DFT results

| Formula | Symmetry | experimental value | Functional | Remark | Cell volume per atom [Å³/atom] |
|---|---|---|---|---|---|
| CH2ClF | P21 | volume 13.39 Å³/atom (30 K, diffraction) | HSE06+D3 | doubtful: two programs disagree under rVV10 | 13.9 |
| orthorhombic Mg$_{2}$PtO$_{4}$ | No. 55 | - | MACE-MPA-0 (machine-learned potential) | - | 10.5 |
| orthorhombic Sn$_{2}$Ge$_{3}$C | No. 44 | - | AM05 | - | 22.1 |
| BaPbSe2 | R-3m | - | PET-MAD-S 1.6 (machine-learned potential) | - | 32.9 |